According to HSE06, FrCsIn2S4 in C2 has a calculated band gap of 3.41 eV.
At the PBEsol level, tetragonal RhLaP in I4_1md, #109 (uniaxial strain ∥ [110]: -2.4%) shows a calculated band gap of 0.00 eV. Experiment gives unstrained RhLaP (I41md) a band gap of 0 eV (a metal, no gap).
At the HSE06 level, trigonal HfWSe3Te in P3m1, #156 (in the WTiSe3Te lattice) shows a calculated band gap of 0.00 eV.
According to HSE12, CaF2 in Fm-3m has a calculated band gap of 10.01 eV. Measurements on it find a band gap of 12.0 eV (fluorite).
At the TPSSh level, tetragonal Cd3BeTe4 in I-42m, #121 shows a calculated band gap of 1.88 eV.
According to HSE03, tetragonal Al2V3Nb3 in I4mm, #107 has a calculated band gap of 0.00 eV.
According to r2SCAN+SOC, orthorhombic Ga5Ti3 in Pmmm, #47 has a calculated band gap of 0.00 eV.
At the HSE06 level, HfTaPdSi2 in Cm shows a calculated band gap of 0.00 eV.
According to DD-RSH-CAM, rhombohedral SrBa2As2O8 in R-3m, #166 has a calculated band gap of 8.35 eV.
According to HSE06, orthorhombic Zn3BeSeS3 in Pmm2, #25 has a calculated band gap of 3.52 eV.
According to HSE06, tetragonal Ag2Ti in I4/mmm, #139 has a calculated band gap of 0.00 eV.
According to HSE06, monoclinic Ga5Y3O4 in C2, #5 has a calculated band gap of 0.00 eV.
At the HSE06 level, monoclinic InPd2Au2 in C2/m, #12 (in the Au2Cu2In lattice) shows a calculated band gap of 0.00 eV.
According to optB88-vdW, ZnHfN2 in P3m1 (+3% uniaxial strain along [0001]) has a calculated band gap of 2.12 eV.
According to HSE06, TaHfMoP3 in R3 has a calculated band gap of 0.00 eV.
According to LDA, trigonal Pt4S2Se5Te in P3m1, #156 (+0.5% equibiaxial strain in (0001)) has a calculated band gap of 0.00 eV.
According to r2SCAN+SOC, tetragonal InZrY2N in P4/mmm, #123 has a calculated band gap of 0.00 eV.
According to WC, tetragonal ZnLiCsTe2 in I-4m2, #119 has a calculated band gap of 1.54 eV.
According to LDA (VWN), InGeGaTe3 in I4mm (+2% biaxial strain in the (100) plane) has a calculated band gap of 0.00 eV.
According to r2SCAN, rhombohedral BiTlS2 in R-3m, #166 (pressurized to 0.5 GPa) has a calculated band gap of 0.68 eV. Experiment gives BiTlS2 (R-3m) at ambient pressure a band gap of 0.4 eV.
According to r2SCAN+rVV10, trigonal Zn5Hg3S5Se3 in P3m1, #156 (+1.2% equibiaxial strain in (0001)) has a calculated band gap of 0.24 eV.
At the HSE06 level, tetragonal CdAg2GeS4 in I-42m, #121 ([100] axis strained by +2%, remaining dimensions unchanged) shows a calculated band gap of 1.59 eV. Measurements on unstrained CdAg2GeS4 (orthorhombic, Pna2_1, Pna21) find a band gap of 2.32 eV.
At the WC level, cubic AlCoVLi in F-43m, #216 (+2.4% equibiaxial strain in (001)) shows a calculated band gap of 0.16 eV.
According to PBEsol+SOC, orthorhombic MnPtCo in Imm2, #44 (remark: doubtful) has a calculated band gap of 0.00 eV.
At the HSE06 level, HfNiCuAl in Imm2 shows a calculated band gap of 0.00 eV.
At the HSE06 level, tetragonal CoPdHfSi2 in I-4m2, #119 shows a calculated band gap of 0.00 eV.
According to HSE06, KRb3Cl4F4 in Amm2 has a calculated band gap of 4.56 eV.
According to PBEsol, Ti3Ge4Si2 in C222 has a calculated band gap of 0.00 eV.
According to HSE06, orthorhombic Al3Ga2N5 in Imm2, #44 (pressurized to 5 GPa) has a calculated band gap of 4.50 eV. As measured, Al0.6Ga0.4N (alloy, wurtzite, P63mc) has a band gap of 4.72 eV (film, 295 K, optical transmission).
According to PBEsol, Al2ZrO5 in Cmcm (-1% biaxial strain in the (001) plane) has a calculated band gap of 4.80 eV.
According to r2SCAN+SOC, orthorhombic IrRuY in Imma, #74 (+3% equibiaxial strain in (001)) has a calculated band gap of 0.00 eV.
According to GW (G0W0 from HSE06), γ-InSe in R3m, #160 has a calculated band gap of 1.60 eV. When it is measured, the band gap is 1.32 eV (rhombohedral, indirect).